| compound | space group | system | experiment | functional | remark | result |
|---|---|---|---|---|---|---|
| orthorhombic MgCuO2 | Cmme, orthorhombic | +3% uniaxial strain along [010] | - | PBEsol+DMFT | - | calculated bandgap 2.65 eV |
| rhombohedral vanadium(IV) sulfide (VS2) | R-3m, rhombohedral | +1.6% biaxial strain in the (0001) plane | - | TM | - | calculated bandgap 0.00 eV |
| rhombohedral ordered Ga0.25Al0.75N | R-3m, rhombohedral | - | Ga0.25Al0.75N (alloy, wurtzite, P63mc): band gap 5.25 eV (film, 300 K, deep-UV photoluminescence) | DD-RSH-CAM | - | calculated bandgap 5.31 eV |
| tetragonal TaPt2Cu | I4/mmm, tetragonal | - | - | PET-OMAD-S (machine-learned potential) | - | lowest Γ-point phonon frequency excluding acoustic modes (imaginary reported as negative) 116.4 cm^-1 |
| cubic ordered Mg0.75Hg0.25Te | P-43m, cubic | - | - | r2SCAN | - | transverse wave speed c_T in a polycrystalline solid 1.693 km s⁻¹; Debye temperature derived from elastic moduli 174.5 K |
| 2H-copper(I) aluminate | - | - | - | GLLB-SC | - | calculated bandgap 3.36 eV |
| Na2Li2SrP2 | R-3m | - | - | SG4 | - | lowest Γ-point phonon frequency excluding acoustic modes (imaginary reported as negative) 107.3 cm^-1 |
| monoclinic Ag10InSn | C2/m, monoclinic | +1.5% biaxial strain in the (001) plane | - | LDA | doubtful | near-Fermi-level density of states (DOS, window half-width ≈ 0.4 eV) 0.267 states/eV per atom |
| hcp elemental barium | - | - | Ba (bcc, Im-3m): longitudinal speed of sound 2080 m/s (293 K) | PBEsol | - | C13 1.02 GPa; C33 21.15 GPa; C44 5.49 GPa; polycrystalline longitudinal sound velocity 1.915 km s⁻¹ |
| triclinic CsVOBrCl3 | P1, triclinic | -1% biaxial strain in the (100) plane | - | OFR2 | - | energy difference ΔE with respect to the unstrained lattice 0.405 meV per atom; mean in-plane stress σ_∥ (positive = tensile) -0.195 GPa |
| orthorhombic TiRu2RhAl2 | Cmmm, orthorhombic | +2.4% uniaxial strain along [010], other dimensions held | - | HSE06 | - | calculated bandgap 0.00 eV |
| CaZn2SeO6 | R3 | - | - | r2SCAN | - | formation energy per atom -1.57 eV atom⁻¹ |
| hexagonal LuInS2 | P63/mmc, hexagonal | - | - | MACE-MPA-0 (machine-learned potential) | without LO-TO splitting | highest-frequency Γ mode without LO–TO splitting 286 cm^-1 |
| PbMg3SeTe3 | Pmm2 | - | - | HSE06 | - | calculated lowest direct bandgap 2.488 eV; directionally averaged hole effective mass (harmonic mean) 0.711 m₀ |
| tetragonal Ti2CuPd5 | I4/mmm, tetragonal | -1.2% biaxial strain in the (001) plane | - | r2SCAN | - | spin polarization around the Fermi energy 83.01 %; maximum spin magnetic moment on a single atom 0.546 μ_B; energy difference ΔE with respect to the unstrained lattice 3.224 meV per atom; mean in-plane stress σ_∥ (positive = tensile) -3.066 GPa |
| orthorhombic HfSi2GeO8 | Cmm2, orthorhombic | - | - | HSE06 | - | calculated lowest direct bandgap 4.649 eV |
| monoclinic CoNi3F4Br4 | Cm, monoclinic | - | - | r2SCAN | not the ground state | calculated bandgap 1.71 eV |
| monoclinic ordered Mg0.75Cd0.25S0.25Se0.25Te0.5 | Cm, monoclinic | at 1 GPa | - | PBEsol | without LO-TO splitting | highest-frequency Γ mode without LO–TO splitting 321 cm^-1 |
| CrAg8 | I4/mmm | - | - | HSE06 | - | average volume per atom 17.7 A^3/atom |
| cubic HfFeIrGa | F-43m, cubic | - | - | LDA | - | formation energy per atom -0.67 eV atom⁻¹ |
| monoclinic ordered SbP0.75As1.25Al | Cm, monoclinic | - | - | HSE06 | - | calculated lowest direct bandgap 0.969 eV |
| orthorhombic Li2SiS3 | Cmc21, orthorhombic | at 6 GPa | - | r2SCAN | - | average volume per atom 17.4 A^3/atom |
| tetragonal TaTi3C2N2 | P4/mmm, tetragonal | on the lattice of HfTi3C2N2 | - | r2SCAN | - | near-Fermi-level density of states (DOS, window half-width ≈ 0.2 eV) 0.363 states/eV per atom |
| tetragonal calcium wolframate | - | - | - | optB88-vdW | - | calculated bandgap 4.17 eV |